| crystal | symmetry | case | measured | functional | calculated direct band gap [eV] |
|---|---|---|---|---|---|
| LaBiAl2O6 | R32 | at 8 GPa | - | HSE06@PBE | 4.189 |
| high quartz (SiO2) | - | - | SiO2 (P42/mnm): optical gap 8.75 eV (single crystal, 290 K, optical absorption threshold) | HSE06@PBE | 7.566 |
| trigonal Al5GaN6 | #156 | - | - | HSE06 hybrid DFT | 4.850 |
| ZrHfO4 | P-4m2 | -1% biaxial strain in the (001) plane | - | GW (G₀W₀@PBE) | 6.026 |